GFN1-xTB (tight binding) run on B2NP (P3m1), +1% uniaxial strain along [1-100], other dimensions held finished: computed band gap = 1.02 eV
PBEsol run on WIr3O8 (C2/m) finished: density of states within about 0.4 eV of the Fermi level = 0.416 states/eV per atom
r2SCAN run on Sr3Fe2O5Br2 (No. 139) finished: density of states within about 0.4 eV of the Fermi level = 0.179 states/eV per atom, spin polarisation near the Fermi level = -47.10 %, largest spin moment on one atom = 3.871 μB [lab value: ordered moment = 4.08 μB (for Fe, 4 K, neutron powder diffraction)]
PET-MAD-S 1.6 (machine-learned potential) run on 2H-silicon carbide, (10-10) plane strained biaxially by -1.2% (remark: without LO-TO splitting) finished: highest zone-center phonon = 851 cm-1 [lab value: unstrained SiC (3C (zinc blende), F-43m): highest zone-centre phonon = 797.5 cm⁻¹ (292 K, FTIR reflectance)]
HSE06 run on BiSbI6, two-dimensional (2D) nanosheet finished: ionization potential = 6.65 eV
PBE0@PBE run on aluminum nitride, two-dimensional (2D) nanosheet finished: computed smallest direct gap = 5.600 eV
MACE-MPA-0+D3(BJ) (machine-learned potential) run on copper vanadium selenide (No. 215) finished: volume = 20.7 Å³/atom
r2SCAN run on SrFe2TiO6 (P4/mmm) finished: lattice constant a = 3.807 Å, lattice constant c = 7.410 Å, density = 5.305 g/cm³, mean distance to the nearest neighbour = 2.013 Å
PBE run on ordered Cd0.5Zn0.5S (No. 156) (remark: doubtful) finished: mean electronic relative permittivity = 6.087, long-wavelength refractive index (mean over directions) = 2.467
PBE+U run on Sr2CaV2O7 (No. 139) finished: largest spin moment on one atom = 0.960 μB
MACE-MPA-0 (machine-learned potential) run on GaAl3P3As (No. 160), uniaxial [0001] strain of +1.2% finished: volume = 21.5 Å³/atom
SevenNet-l3i5 (machine-learned potential) run on FePtNi6 (P4/mmm) (remark: without LO-TO splitting) finished: highest zone-center phonon = 277 cm-1